First-principles data

Crystal	Space group	Theory	Cell volume per atom [Å³ per atom]	observed
PBr3Cl14	R3	r2SCAN+D3	28.1	-
Ag2PdCl6	P-31m	r2SCAN+rVV10	21.5	-
SrCuSF	Cmcm, no. 63	r²SCAN	20.1	SrCuSF (P4/nmm): volume = 16.94 Å³/atom (diffraction)
TaFe<sub>4</sub>As<sub>2</sub>	P4<sub>2</sub>/mnm, no. 136	r²SCAN	13.3	-
KNiF<sub>6</sub>	R-3m, no. 166	r2SCAN+U	13.2	-
NaVF<sub>3</sub>	R3c, no. 161	r²SCAN	12.5	-
Mn<sub>3</sub>Fe<sub>2</sub>Se<sub>6</sub>	C2, no. 5	r²SCAN	24.8	-
AgV<sub>2</sub>Se<sub>4</sub>	I4<sub>1</sub>/amd, no. 141	r2SCAN+rVV10	21.6	-